formula  space group  case  functional  remark  result  measured
WAg₂Ni₂  C2/m, monoclinic  -2% (001) biaxial strain  r2SCAN  -  lattice parameter a 8.543 Å; cell length b 3.252 Å; lattice constant c 6.738 Å; ρ 12.04 g/cc; mean NN distance 2.505 Å; minimum first-shell distance around W 2.462 Å  -
Nb₆MoRu  Pmmm, orthorhombic  -  r2SCAN  -  lattice parameter a 3.239 Å; cell length b 6.451 Å; lattice constant c 6.527 Å; ρ 9.188 g/cc; mean NN distance 2.793 Å  -
YCo₂NiGa₄  R3̄m, rhombohedral  uniaxial strain ε = -1.5% along [0001]  r2SCAN  -  lattice parameter a 4.029 Å; lattice constant c 25.12 Å; ρ 7.678 g/cc; mean NN distance 2.481 Å; minimum first-shell distance around Y 2.924 Å; longest Y bond length in the first coordination shell 2.924 Å  -
Fe5Co5PtNi  Imm2  +0.5% biaxial strain in the (001) plane  PBEsol  -  lattice parameter a 3.929 Å; cell length b 3.932 Å; lattice constant c 17.61 Å; ρ 10.11 g/cc; mean NN distance 2.413 Å; minimum first-shell distance around Pt 2.549 Å  -
B₄P₃As  I4̄2m, tetragonal  uniaxial strain ε = -2% along [001]  PBEsol  -  lattice parameter a 4.603 Å; lattice constant c 8.980 Å; ρ 3.684 g/cc; mean NN distance 1.961 Å; minimum first-shell distance around As 2.045 Å; longest As bond length in the first coordination shell 2.045 Å  -
In₃Ga₅Sb₅As₃  Pmm2, orthorhombic  -  r2SCAN  -  lattice parameter a 4.322 Å; cell length b 4.335 Å; lattice constant c 24.55 Å; ρ 5.510 g/cc; mean NN distance 2.623 Å; minimum first-shell distance around Ga 2.536 Å  -
layered lithium niobite  -  uniaxial strain ε = -3.6% along [112̄0]  HSE06  -  lattice parameter a 2.886 Å; lattice constant c 10.46 Å; ρ 5.945 g/cc; mean NN distance 2.074 Å; minimum first-shell distance around O 2.066 Å; longest O bond length in the first coordination shell 2.152 Å  unstrained LiNbO2 (hexagonal, P63/mmc): a = 2.906, c = 10.447 Å (X-ray powder diffraction)
boron nitride (BN)  F4̄3m, cubic  +2% (111) biaxial strain  PBEsol  -  lattice parameter a 3.652 Å; ρ 3.385 g/cc; mean NN distance 1.559 Å; minimum first-shell distance around N 1.559 Å; longest N bond length in the first coordination shell 1.589 Å; lattice strain perpendicular to the (111) planes -0.325 %  unstrained BN (cubic (β), F-43m): density 3480 kg/m³; unstrained BN (zincblende, F-43m): a = 3.616 Å (X-ray powder diffraction)
FrCrF₆  R3̄m, rhombohedral  ferromagnetically ordered  r2SCAN  -  lattice parameter a 7.936 Å; lattice constant c 7.917 Å; ρ 4.488 g/cc; mean NN distance 1.951 Å  -
Fe3PtPd2Ni2  Amm2  +1% biaxial strain in the (010) plane  PBEsol  -  lattice parameter a 2.658 Å; cell length b 14.59 Å; lattice constant c 5.244 Å; ρ 11.32 g/cc; mean NN distance 2.512 Å; minimum first-shell distance around Fe 2.455 Å  -
Nb₄W₂CoNi  R3̄m, rhombohedral  +2% (0001) biaxial strain  r2SCAN  -  lattice parameter a 4.563 Å; lattice constant c 21.55 Å; ρ 10.99 g/cc; mean NN distance 2.690 Å; minimum first-shell distance around Ni 2.716 Å; longest Ni bond length in the first coordination shell 2.786 Å  -
UCo₂Si₂  Fmmm, orthorhombic  +2% (001) biaxial strain  PBEsol  -  lattice parameter a 5.527 Å; cell length b 5.532 Å; lattice constant c 9.247 Å; ρ 9.681 g/cc; mean NN distance 2.409 Å; minimum first-shell distance around Si 2.260 Å  -
ZrCoGe  Pnma, orthorhombic  -0.5% (001) biaxial strain  r2SCAN  -  lattice parameter a 6.510 Å; cell length b 3.902 Å; lattice constant c 7.205 Å; ρ 8.084 g/cc; mean NN distance 2.498 Å; minimum first-shell distance around Zr 2.731 Å  -
MoPd  Pmma, orthorhombic  +1.5% (100) biaxial strain  r2SCAN  -  lattice parameter a 4.418 Å; cell length b 2.759 Å; lattice constant c 5.031 Å; ρ 10.96 g/cc; mean NN distance 2.725 Å; minimum first-shell distance around Pd 2.732 Å  -
NbW₃Se₆Te₂  P6̄m2, hexagonal  -  r²SCAN+D3(BJ)  -  lattice parameter a 3.354 Å; lattice constant c 27.00 Å; ρ 8.670 g/cc; mean NN distance 2.601 Å; minimum first-shell distance around Se 2.541 Å; longest Se bond length in the first coordination shell 2.542 Å  -
MnMoO4  C2/c  -  rVV10  not the ground state  lattice parameter a 6.577 Å; cell length b 11.97 Å; lattice constant c 4.886 Å; ρ 4.909 g/cc; mean NN distance 1.865 Å; conventional unit cell angle β 130.9 degrees  MnMoO4 (C2/m): density 4.05 g/cm³